How well do first-principles methods describe Gd2Te4O11 (C2/c)?

Volume. Calculations give 14.89 Å³/atom with r2SCAN. Measurements give 14.67 Å³/atom (diffraction).